r2SCAN+rVV10 gives (I2)(AsF6) (C2/m) a volume per atom of 18.9 Å3/atom. Measurements on it find a volume of 19.58 Å³/atom (diffraction).
r²SCAN predicts that MgNi2Ge (Cmcm) has a magnesium electric field gradient (Vzz) of 0.93 ×10²¹ V/m², a Mg-site field-gradient asymmetry parameter of 0.35, a Mg quadrupolar coupling magnitude of 4.45 MHz, a position of the highest-frequency peak in the magnesium NQR spectrum of 1.30 MHz, a nickel electric field gradient (Vzz) of -1.33 ×10²¹ V/m² and a Ni-site field-gradient asymmetry parameter of 0.45.
r2SCAN+rVV10 predicts that trigonal Y₂SiBr₂ (P3̄m1) has a mean net atomic charge of Y from Bader analysis of 1.81 e, a mean net atomic charge of Si from Bader analysis of -2.10 e and a mean net atomic charge of Br from Bader analysis of -0.76 e.
r²SCAN predicts that tetragonal magnesium aluminum sulfide (MgAl₂S₄) (I4̄) has an energy above the hull (EAH) of 7 meV per atom, an atomisation energy per atom of 4.35 eV/atom and a crystal density of 2.21 g cm⁻³.
r²SCAN predicts that trigonal Li-Mg-Pd-Al compound LiMgPd₂Al₂ (P3̄m1) has a lithium electric field gradient (Vzz) of 0.06 ×10²¹ V/m², a Li-site field-gradient asymmetry parameter of 0.00, a Li quadrupolar coupling magnitude of 0.061 MHz, a position of the highest-frequency peak in the lithium NQR spectrum of 0.030 MHz, a magnesium electric field gradient (Vzz) of 1.70 ×10²¹ V/m² and a Mg-site field-gradient asymmetry parameter of 0.00.
r²SCAN gives Lu3Cu4Ge4 (Immm) a reflectance at 450 nm of 48 %, a reflectance at 550 nm of 46 %, a reflectance at 633 nm of 49 % and a reflectance at 650 nm of 50 %.
HSE predicts that tetragonal BaSrTi₂OSe₂F₂ (I4mm) has a theoretical direct gap Eg^dir of 1.48 eV.
r²SCAN gives tetragonal Fe-Pd-Pt compound FePd₄Pt₄ (I4/mmm) a magnetization M of 0.75 Bohr magnetons per atom.